DFT results

Formula; Symmetry; Case; Theory; Remark; Result; experiment
Heusler VCo₂Al; -; -; r²SCAN; -; min. optical phonon freq. at Γ (imag. as negative) 239.6 1/cm; -
zinc-blende AlSb; -; -; GGA-PBE; -; average volume per atom 30 Å^3/atom; volume = 28.86 Å³/atom (diffraction)
WVS₄; -; 2D slab, +0.8% equibiaxial in-plane strain; PBE+SOC; -; DOS within ~0.2 eV of E_F 0.491 states/eV per atom; -
AlGaN₂; R3̄m; -; GGA-PBEsol; -; average volume per atom 9 Å^3/atom; -
rutile-type MnF₂; -; -; GGA-PBE; not the ground state; m_e* 0.50 m₀; -
face-centered cubic Ag; -; -; GGA-PBEsol; -; compression modulus 120 GPa; bulk modulus = 103.6 GPa (fcc, 298 K)
YSc2AlN4; R-3m; -; DFT-LDA; doubtful: the gap is so narrow that the bands may be crossed or inverted; calculated band-gap energy 0.1 eV; -
La₃MnNi₃; Cmcm; -; GGA-PBE; -; average volume per atom 21 Å^3/atom; -
Ti2SiGe3; P3m1; -; GGA-PBE; -; DOS within ~0.2 eV of E_F 0.551 states/eV per atom; -
Ga₂AlAs₃; P3m1; +3% (0001) biaxial strain; r²SCAN+rVV10; -; calculated E_g (direct) 0.674 eV; -
WTe2; -; sheet, -3% uniaxial strain along a shortest lattice vector; SCAN; -; IP 4.8 eV; -
Sr6N2PSb; P4/mmm; -; GGA-PBEsol; -; calculated E_g (direct) 0.254 eV; -
VNbN₂; P6̄m2; -; MACE-MPA-0 (machine-learned potential); -; ΔH_f -0.9 eV atom⁻¹; -
In₄PN₃; P4̄3m; -; DFT-LDA; -; "Voigt–Reuss–Hill shear modulus 43.89 GPa; isotropic Young's modulus in the Voigt–Reuss–Hill (VRH) scheme 117.2 GPa; C11 154.7 GPa; C12 100.3 GPa; C44 60.53 GPa; ν_H 0.335"; -
PbSrZr₂O₆; I4̄2m; -; revPBE; -; orientationally averaged effective hole mass (harmonic average) 1.905 m₀; -
2H-CuAlO2; P63/mmc; +1.2% biaxial strain in the (0001) plane; GGA-PBEsol; -; calculated band-gap energy 1.9 eV; -
CdPbO₂; P2₁/m; -; mBJ; -; orientationally averaged effective hole mass (harmonic average) 1.200 m₀; -
YAlO₃; Cm; -; GGA-PBE; -; ΔH_f -3.1 eV atom⁻¹; YAlO3 (perovskite, Pnma): formation enthalpy = -1813.4 kJ/mol (298 K)
Hg₂Mg₂S₃Se; P3m1; -; GGA-PBEsol; without LO-TO splitting; highest optical phonon frequency at Γ 343 1/cm; -
TiCo₆Ge₆; P6/mmm; -; PET-OMAD-S (machine-learned potential); -; average volume per atom 12 Å^3/atom; -
Li₂TaNbO₆; Pmm2; under +2.4% shear between [010] and [001]; GGA-PBE; -; "E_strain 0.901 meV per atom; shear stress 0.936 GPa"; -
In₄Al₂P₅As; Pmm2; in the Ga₄Al₂P₅As lattice; HSE; -; calculated band-gap energy 1.8 eV; -
CSi₉; I4̄; -; GGA-PBE; -; "C13 67.69 GPa; C33 179.6 GPa; C44 89.68 GPa; ν_H 0.213; empirically predicted hardness H_V 11.09 GPa; longitudinal sound velocity v_l (polycrystalline) 9.058 km/s"; -
SnGeCO; P3m1; -; r²SCAN+rVV10; -; average volume per atom 15 Å^3/atom; -